Calculated properties

| compound | space group | case | theory | remark | result | expt. |
|---|---|---|---|---|---|---|
| wurtzite cadmium(II) selenide | P6_3mc | -1.5% uniaxial strain along [11-20] | DFT-LDA | - | volume 27.4 Å³/atom | unstrained CdSe (P63mc): volume = 28.05 Å³/atom (diffraction) |
| monoclinic BaSnS2 | Pm | - | r2SCAN+SOC | - | calculated smallest direct gap 1.019 eV | BaSnS2 (monoclinic, P21/c): band gap = 2.4 eV |
| tetragonal Al3NAs2 | I-4m2 | +1.5% uniaxial strain along [110] | M06-SX | - | calculated band gap 1.25 eV | - |
| orthorhombic Rb2VCl3F | Immm | +2.4% uniaxial strain along [001], other dimensions held | PBEsol+DMFT | not the ground state | largest lasting moment of a d shell in the paramagnet 2.971 μB; largest instantaneous moment of a d shell 3.021 μB | - |
| rhombohedral tetraaluminium tricarbide | - | +1.12% shear strain between [1-100] and [0001] | mBEEF | - | energy relative to the unstrained cell 0.535 meV/atom; shear stress 1.341 GPa | - |
| Ge4SSeTe2 | R3m | - | r2SCAN meta-GGA | - | volume 25.1 Å³/atom | - |
| BaSr2As2 | P-3m1 | - | WC | - | energy of formation -1.23 eV/atom | - |
| tetragonal MgAg2SiSe4 | I-42m | +1.5% uniaxial strain along [001] | DFT (PBEsol) | - | volume 24.6 Å³/atom | - |
| C40 VSi2 | P6222 | +2% biaxial strain in the (11-20) plane, other dimensions held | DFT-LDA | - | calculated band gap 0.00 eV | unstrained VSi2 (P6222): band gap = 0 eV (a metal, no gap) |
| ZnY2GeO6 | R-3 | - | HSE06 hybrid DFT | - | calculated band gap 5.61 eV | - |
| LiLa2AuO2S2 | P-4m2 | - | r2SCAN meta-GGA | - | mean electronic relative permittivity 6.297; long-wavelength refractive index (mean over directions) 2.509 | - |
| cubic Al3InSe4 | Pm-3m | - | WC | doubtful | density of states within about 0.2 eV of the Fermi level 0.494 states/eV per atom | - |
| cubic CuTiF6 (copper(II) hexafluorotitanate) | Fm-3m | - | MS1 | - | volume 14.6 Å³/atom | - |
| Zr3Al | P63/mmc | - | HSE06 hybrid DFT | without LO-TO splitting | top optical phonon 262 cm-1 | - |
| tetragonal TiV2CN2 | I4mm | - | HSE06 hybrid DFT | - | calculated band gap 0.00 eV | - |
| tetragonal ZrTiV2Si2 | P4mm | - | r2SCAN meta-GGA | - | volume 15.4 Å³/atom | - |
| argutite (germanium(IV) oxide) | - | +3% shear strain between [001] and [110] | SOGGA11 | - | static permittivity 14.9 | unstrained GeO2 (P42/mnm): static permittivity = 14.5 (single crystal, in the basal plane, infrared reflectance) |
| Zr4Fe2Pd2Bi3Sb | C2 | - | DFT (PBEsol) | - | bulk modulus 130 GPa | - |
| cubic BaCaZnCd | F-43m | on the lattice of BaCaZnIn | DFT (PBEsol) | doubtful | electron-phonon coupling constant λ 0.681 | - |
| Ba2TiSnO6 | Fm-3m | - | DFT (PBEsol) | - | volume 13.3 Å³/atom | - |
| hexagonal NaCaAt3 | P6_3/mmc | - | DFT (PBEsol) | - | lowest optical phonon at the zone centre (negative if imaginary) -78.56 cm⁻¹; mean electronic relative permittivity 4.206; long-wavelength refractive index (mean over directions) 2.051; birefringence (extraordinary less ordinary index) -0.041 | - |
| tetragonal Mn2CoZn | P4mm | +1.5% biaxial strain in the (100) plane | r2SCAN meta-GGA | without LO-TO splitting | top optical phonon 253 cm-1 | - |
| cubic Zr3Te | Pm-3m | on the lattice of Ti3Te | DFT (PBEsol) | doubtful | mean Fermi velocity 4.265 10⁵ m/s | - |
| zinc-blende AlP | F-43m | -2.4% biaxial strain in the (111) plane, other dimensions held | DFT-LDA | - | calculated smallest direct gap 3.446 eV | unstrained AlP (zincblende, F-43m): smallest direct gap = 3.63 eV (at zone centre, extrapolated to 0 K) |
| trigonal HfSnPt3Se10 | P3m1 | at 1.5 GPa | OFR2 | - | density of states within about 0.4 eV of the Fermi level 0.178 states/eV per atom | - |
| orthorhombic MgZn3F8 | Immm | - | HSE06 hybrid DFT | doubtful: it includes the strain energy of another functional's geometry | energy of formation -2.79 eV/atom | - |
| monoclinic RbNaMgO2 | C2/c | -1.5% biaxial strain in the (001) plane | r2SCAN meta-GGA | - | lattice constant a 6.639 Å; lattice constant b 9.938 Å; lattice constant c 5.500 Å; density 3.524 g/cm³; mean distance to the nearest neighbour 2.220 Å; shortest distance from Rb to its first shell of neighbours 2.934 Å | - |
| CdB2O4 | Cccm | -0.8% uniaxial strain along [100] | HSE06+BSE | - | refractive index at 589 nm with excitons 1.878 | - |
| Pb4CdS4Se | R3m | - | r2SCAN meta-GGA | - | hole mass (harmonic mean over directions) 0.246 m_e | - |
| monoclinic Mg3ZnSe2Te2 | C2 | - | PBEsol+D3(BJ) | doubtful: it includes the strain energy of another functional's geometry | energy of formation -0.80 eV/atom | - |
| triclinic Au4Sn3GeAs4 | P1 | - | r2SCAN meta-GGA | - | highest zone-centre vibration of the computed cell 240.1 cm⁻¹; energy of mixing from AuSnAs and AuGeAs in the C2 structure 7.456 meV/atom | - |
| HfNi2Cu | I4/mmm | - | r2SCAN meta-GGA | - | density of states within about 0.2 eV of the Fermi level 0.378 states/eV per atom; mean Fermi velocity 4.881 10⁵ m/s; Drude plasma energy (mean over directions) 4.623 eV; Drude plasma energy (in the basal plane) 4.442 eV; Drude plasma energy (along c) 4.965 eV; resistivity times mean free path, ρλ (mean over directions) 12.79 10⁻¹⁶ Ω m² | - |